Calculated properties

[HSEsol] HfIr (P4/mmm): volume = 16.9 Å³/atom
[PET-OMat-S (machine-learned potential)] Co2 Ni1 Ta2 V1 (C2/m): shear modulus (Hill average) = 99.36 GPa, Young's modulus (Hill average) = 258.1 GPa, Poisson's ratio (Hill average) = 0.299, longitudinal speed of sound in a polycrystal = 5.313 km/s, transverse speed of sound in a polycrystal = 2.845 km/s, elastic Debye temperature = 399.4 K
[HSE06 hybrid DFT] Ge1 Pd5 (C2/m): density of states within about 0.2 eV of the Fermi level = 0.379 states/eV per atom
[r2SCAN meta-GGA] KNaSn2Cl6 (R3): static dielectric constant = 7.2
[DFT (PBEsol)] S3 Se4 Sn7 (R3m): lowest optical phonon at the zone centre (negative if imaginary) = 20.55 cm⁻¹
[rVV10] Br2 Cl1 Nb1 O1 (C2): theoretical band gap = 1.86 eV
[HSE06 hybrid DFT] Ag1 La1 O1 Se1 (P4/nmm), +2% [001] uniaxial strain: lowest optical phonon at the zone centre (negative if imaginary) = 40.49 cm⁻¹
[HSE06 hybrid DFT] SrHfO3 (Cmcm), +2% biaxial strain in the (001) plane, other dimensions held: theoretical smallest direct gap = 5.585 eV; vs observed: SrHfO3 (Pnma): band gap 6.1 eV (film, spectroscopic ellipsometry)
[DFT (PBEsol)] barium telluride (BaTe) (Pm-3m): volume = 36.2 Å³/atom; vs observed: BaTe (Fm-3m): volume 42.62 Å³/atom (diffraction)
[optB88-vdW] 3C-aluminum nitride, +2% biaxial strain in (001), no Poisson relaxation: energy relative to the unstrained cell = 10.85 meV/atom, mean in-plane stress, positive in tension = 7.751 GPa
[HSE06 hybrid DFT] As1 Cs2 Rb1 (Fm-3m): theoretical band gap = 0.84 eV
[DFT (PBEsol)] ordered CaSe0.5Te0.5 (P-6m2): lowest optical phonon at the zone centre (negative if imaginary) = 66.18 cm⁻¹, mean electronic relative permittivity = 4.824, long-wavelength refractive index (mean over directions) = 2.196, birefringence (extraordinary less ordinary index) = 0.239
[WC] Al1 Zr1 (P4/mmm): density of states within about 0.2 eV of the Fermi level = 0.762 states/eV per atom, mean Fermi velocity = 4.836 10⁵ m/s, Drude plasma energy (mean over directions) = 5.309 eV, Drude plasma energy (in the basal plane) = 5.637 eV, Drude plasma energy (along c) = 4.585 eV, resistivity times mean free path, ρλ (mean over directions) = 9.561 10⁻¹⁶ Ω m²
[HSE06 hybrid DFT] Au1 Bi1 O2 (C2/m): theoretical band gap = 2.09 eV
[SOGGA11] delta′-Ti2N (I41/amd): volume = 12.9 Å³/atom; vs observed: volume 12.58 Å³/atom (diffraction)
[HSE06 hybrid DFT] Be1 H1 Mg1 P1 (P3m1): volume = 12.0 Å³/atom
[DFT (PBEsol)] Ba1 Sr1 Zn1 (P4/mmm), lattice parameters set to BaCaZn values: resistivity from phonons at 300 K (in the basal plane) = 35.98 μΩ cm, resistivity from phonons at 300 K (along c) = 62.61 μΩ cm, electron-phonon coupling constant λ = 0.416, electrons' mean free path at 300 K = 4.486 nm
[r²SCAN+rVV10] CdI2-type hafnium disulfide, shear strain of +4.5% between the [1-100] and [11-20] directions: energy relative to the unstrained cell = 8.778 meV/atom, shear stress = 2.792 GPa
[HSE06 hybrid DFT] L12 VPd3, +2.25% [111] uniaxial strain (remark: not the ground state; doubtful): lowest optical phonon at the zone centre (negative if imaginary) = 101.0 cm⁻¹
[r²SCAN0] Mg2Al2S2Se3 (P-3m1), -4.5% uniaxial strain along [1-100], other dimensions held: theoretical band gap = 2.92 eV
[HISS] Ag1 Al1 F6 Tl2 (Fm-3m): theoretical band gap = 5.74 eV
[DFT (PBEsol)] Ba2Zn2BiSbF2 (P4mm) (remark: doubtful): lowest optical phonon at the zone centre (negative if imaginary) = 26.30 cm⁻¹
[HSE06 hybrid DFT] Co2 Cu1 Ni1 Pt2 (I4/mmm): theoretical band gap = 0.00 eV
[DFT-LDA] Ag3 Cu1 Pd2 Sn2 (Amm2): density of states within about 0.2 eV of the Fermi level = 0.356 states/eV per atom
[DFT-LDA] ordered Sc2Se2.5S0.5 (Pm) (remark: doubtful: it includes the strain energy of another functional's geometry): energy of mixing from Sc2Se3 and Sc2S3 in the P21/m structure = -0.492 meV/atom
[HSE06 hybrid DFT] molybdenum dinitride (MoN2) (P63/mmc), -1.2% [11-20] uniaxial strain: theoretical smallest direct gap = 1.652 eV
[PET-MAD-S 1.6+D3(BJ) (machine-learned potential)] Cu2 S1 Se3 Si1 Sr1 (P1): volume = 21.9 Å³/atom
[r²SCAN-L] C2 Hf1 N2 Ti3 (Cmmm): theoretical band gap = 0.00 eV
[DFT (PBEsol)] As1 Bi3 Ga4 (I-42m): formation energy = -0.02 eV/atom
[r2SCAN meta-GGA] C2 Cs1 F2 O6 Rb5 (Pm) (remark: without LO-TO splitting): highest zone-center phonon frequency = 1405 cm-1
[r2SCAN meta-GGA] lithium strontium orthosilicate (Li2SrSiO4) (I-42m): volume = 11.1 Å³/atom
[r2SCAN meta-GGA] ordered Mg0.75Zn0.25O (Pmmm), +2.4% isotropic strain within the (001) plane: lattice constant a = 3.056 Å, lattice constant b = 4.315 Å, lattice constant c = 5.895 Å, density = 4.321 g/cm³, mean distance to the nearest neighbour = 2.117 Å, shortest distance from Mg to its first shell of neighbours = 2.101 Å